Calculated properties

PET-OMAD-S (machine-learned potential) predicts that Mg2GeZnS4 (P4mm) ([100], [001] shear strain component = +4.5%) has a strain energy per atom of 4.403 meV per atom and a shear stress τ of 1.762 GPa.

PBE gives AuHgPb8 (C222) (biaxial ε∥ = +3%, (010) plane) a DOS at the Fermi level of 0.487 states/eV per atom and an average in-plane stress (σxx + σyy)/2 (tensile > 0) of 1.139 GPa.

PBE predicts that elpasolite Cs2LiYCl6 (biaxial ε∥ = -0.5%, (110) plane) has a mass density of 3.212 g/cc, an average nearest-neighbor distance ⟨dNN⟩ of 2.860 Å, a minimum first-shell coordination distance d_min of Y of 2.644 Å, a largest Y–ligand distance in the first coordination shell of 2.645 Å and a strain perpendicular to the (110) plane of 0.369 %. As measured, unstrained Cs2LiYCl6 (Fm-3m) has a density of 3.31 g/cm³.

PBEsol predicts that a sheet of CuBrCl (remark: doubtful) has a softest optical mode frequency at q = 0 (negative if unstable) of 49.66 cm^-1.

MACE-MPA-0 (machine-learned potential) predicts that NbVMn (Imma) has a K0 of 220 GPa.

PBE+D3(BJ) predicts that HfSeS (P-3m1) has an atomic volume of 23 Å^3/atom.

PBEsol predicts that TeMoO6 (P4/mmm) (remark: doubtful) has an atomic volume of 14 Å^3/atom.

RPBE+D3+SOC gives an atomically thin sheet of SnSSe (strained +1% along both in-plane axes) (remark: doubtful) an IP of 6.2 eV.

HSE03 gives RuPBr (P-6m2) a largest atomic spin magnetic moment of 3.068 μ_B.

PBEsol gives tetragonal perovskite PbTiO3 (biaxial ε∥ = +1.6%, (110) plane) (remark: doubtful) an electron effective mass of 0.84 m0.

PBE gives HfZrRe2Si2 (P-62m) a formation enthalpy of -0.8 eV atom⁻¹.

MACE-MPA-0 (machine-learned potential) gives BaAg2S2 (P-3m1) (biaxial ε∥ = -3%, (10-10) plane) a strain energy per atom of 12.70 meV per atom and an average in-plane stress (σxx + σyy)/2 (tensile > 0) of -2.829 GPa.

PBEsol gives SrLaGaO4 (I4mm) (-1.5% equibiaxial strain in (100), other strain components zero) a static dielectric constant κ of 26. In the lab, unstrained SrLaGaO4 (alloy, I4/mmm) shows a static permittivity of 22 (microwave).

PBEsol gives Fe5Co4Pd (P4/m) (under uniaxial strain of -0.8% in the [110] direction) a c-axis lattice parameter of 2.819 Å, a mass density of 9.026 g/cc, an average nearest-neighbor distance ⟨dNN⟩ of 2.433 Å, a minimum first-shell coordination distance d_min of Pd of 2.567 Å, a largest Pd–ligand distance in the first coordination shell of 2.834 Å and a mean strain normal to the load axis of 0.359 %.

PBE gives Sc3GaN4 (R-3m) (remark: doubtful: it includes the strain energy of another functional's geometry) a formation enthalpy of -1.7 eV atom⁻¹.

MS2 predicts that Mg4SeTe3 (P-4m2) (remark: doubtful: it includes the strain energy of another functional's geometry) has a formation enthalpy of -1.0 eV atom⁻¹.

SevenNet-0 (machine-learned potential) predicts that RuSi2 (Fm-3m) (at the lattice parameters of NiSi2) has a softest optical mode frequency at q = 0 (negative if unstable) of 286.8 cm^-1.

r²SCAN+rVV10 predicts that WMoS4 (P-6m2) has an elastic stiffness c33 of 48.57 GPa, an elastic stiffness c44 of 15.74 GPa and a VRH Poisson's ratio of 0.216.

Stillinger-Weber (force field) predicts that Hg3Zn2Se2Te3 (R3m) has an atomic volume of 29 Å^3/atom.

PBEsol predicts that Cu2CdSnO4 (P-3m1) has a formation enthalpy of -0.8 eV atom⁻¹.

PBE predicts that TaVS5 (I4mm) (remark: doubtful: it includes the strain energy of another functional's geometry) has a formation enthalpy of -0.4 eV atom⁻¹.

r²SCAN predicts that CaV2Al2O7 (C2/c) has a net magnetization of 0.0 μB/atom.

PBEsol predicts that an atomically thin sheet of Al3Se2S (remark: doubtful) has an E_vac − E_CBM of 3.8 eV.

PBEsol+U predicts that CdCoF4 (Cmmm) (+1.5% shear strain between [001] and [100]) has a largest atomic spin magnetic moment of 2.836 μ_B.

SevenNet-l3i5 (machine-learned potential) gives Ni4GeSi3 (R3) a softest optical mode frequency at q = 0 (negative if unstable) of 101.0 cm^-1.

PBEsol predicts that CuAlF4 (Cmmm) (at 1 GPa) has an a of 6.771 Å, a b lattice parameter of 7.360 Å, a c-axis lattice parameter of 2.835 Å, a mass density of 3.914 g/cc and an average nearest-neighbor distance ⟨dNN⟩ of 1.867 Å.

SevenNet-0 (machine-learned potential) predicts that PrN (Fm-3m) (remark: without LO-TO splitting) has an ω_max(Γ) of 165 cm^-1.

HSE06@PBE gives Ta3NbO10 (Pm) (under uniaxial strain of +1.5% in the [001] direction, other dimensions fixed) a computed min. direct gap of 4.396 eV.

rigid-ion Morse (force field) predicts that MgZn2O3 (Cm) (+1% biaxial strain in the (010) plane) has an atomic volume of 12 Å^3/atom.

PBEsol predicts that MgZnO2 (P3m1) (biaxial ε∥ = +2%, (0001) plane) has an electron effective mass of 0.24 m0.

PBEsol predicts that AgAuSn (I4/mmm) has an elastic stiffness c33 of 130.5 GPa, an elastic stiffness c44 of 28.30 GPa, a VRH Poisson's ratio of 0.385, an aggregate compressional wave velocity VP of 3.336 km s⁻¹, a transverse wave speed cT in a polycrystalline solid of 1.444 km s⁻¹ and a Debye temperature from elastic wave velocities of 179.7 K.

SevenNet-l3i5 (machine-learned potential) predicts that Sr2HfTiN4 (C2/m) has a formation enthalpy of -1.3 eV atom⁻¹.